Simulation summary

In3Ga2Al3As8 (No. 8), neutral Al on the In site (Al(In)) (site 2 of 3), periodic cell with 48 atoms | SCAN+rVV10 | calculated widest gap near the Fermi level 0.464 eV | calculated gap between filled and empty levels 0.464 eV
AsNbO4 (P21), neutral O vacancy (site 2 of 4), 24-atom cell | TASK (remark: doubtful) | calculated widest gap near the Fermi level 1.937 eV
dolerophanite (Cu2SO5) | DFT-HSE06 | calculated widest gap near the Fermi level 1.921 eV | calculated gap between filled and empty levels 1.845 eV | largest spin moment on one atom 0.750 μB; vs measured: ordered moment = 0.86 μB (monoclinic dolerophanite, for Cu, 1.5 K, neutron powder diffraction)
stannite Cu2HgGeS4, Sn-for-Hg substitution (Sn(Hg)), 1 of 4 replaced | DFT-HSE06 | calculated widest gap near the Fermi level 0.348 eV | calculated gap between filled and empty levels 0.348 eV; vs measured: undoped Cu2HgGeS4 (high-temperature orthorhombic, Pmn21): band gap = 1.6 eV
ScCd3InO6 (R3m), neutral Sc-on-In antisite, 44-atom cell | r2SCAN+rVV10 | calculated widest gap near the Fermi level 0.956 eV | calculated gap between filled and empty levels 0.956 eV
Sr2BiNbO6 (No. 146), neutral interstitial O (O(i)), periodic cell with 30 atoms | RS-DDH (remark: doubtful) | calculated widest gap near the Fermi level 1.778 eV
Mg2Cd2S3Te (No. 160), neutral missing Cd atom (v(Cd)) (site 1 of 2), periodic cell with 32 atoms | DFT-HSE06 (remark: doubtful: the moment doesn't fit the electron count, so bands are partly filled on this k-mesh) | calculated widest gap near the Fermi level 2.058 eV | calculated gap between filled and empty levels 0.000 eV | net spin moment of the cell 1 μB | largest spin moment on one atom 0.174 μB
Cd5S2Te3 (No. 44), neutral missing Cd atom (v(Cd)) (next to 4 Te), periodic cell with 30 atoms | TASK | calculated widest gap near the Fermi level 1.643 eV | calculated gap between filled and empty levels 0.000 eV